DFT results

We ran GGA-PBEsol on Ta3AsP2 (Fdd2, orthorhombic) and found that its Debye temperature from elastic constants is 416.4 K. When pyrite-type SiN2 (+1.5% [110] uniaxial strain, lateral dimensions fixed) is calculated with MACE-MPA-0+D3(BJ) (machine-learned potential), the strain energy is 3.204 meV per atom and the stress along the uniaxial loading direction (positive for tension) is 9.020 GPa. When MgCdSTe (P3m1, trigonal) (uniaxial [0001] strain of +0.5%) is calculated with HSEsol, the atomic volume is 28.3 Å³ per atom. When HfMoS4 (C2/c) is calculated with r2SCAN+rVV10 (remark: without LO-TO splitting), the highest-frequency Γ mode without LO–TO splitting is 395 1/cm. In the lab, SrHfO3 (Pnma) shows a band gap of 6.1 eV (film, spectroscopic ellipsometry). We ran r²SCAN on SrHfO3 (Cmcm, orthorhombic) (ε_biax = +1% in the (001) plane) and found that its computed E_g^dir is 4.663 eV. We ran GGA-PBEsol on InScO3 (P6_3/mmc, hexagonal) and found that its computed E_gap is 2.30 eV. When InAl2NP2 (Imm2, orthorhombic) is calculated with GGA-PBEsol (remark: without LO-TO splitting), the highest-frequency Γ mode without LO–TO splitting is 708 1/cm. When H2InBr5 (P1, triclinic) is calculated with optB88-vdW, the computed E_gap is 2.30 eV. When antifluorite Na2Se is calculated with GGA-PBEsol, the direction-averaged lattice contribution to the thermal conductivity at 300 K is 4.540 W/mK and the average lattice thermal conductivity of the isotopically pure crystal at 300 K is 4.591 W/mK. We ran GGA-PBEsol on NbO (Pm-3m, cubic) (pressurized to 10 GPa) and found that its electron-phonon coupling strength λ is 0.448 and its conduction-electron mean free path at 300 K is 9.967 nm. We ran MS-B86bl on BaMnRhP2 (I-4m2, tetragonal) and found that its atomic volume is 19.2 Å³ per atom. When Nb9Fe2Ru (C2/m, monoclinic) is calculated with LDA (VWN), the D(E) averaged from about 0.4 eV below to about 0.4 eV above E_F is 0.837 states/eV per atom.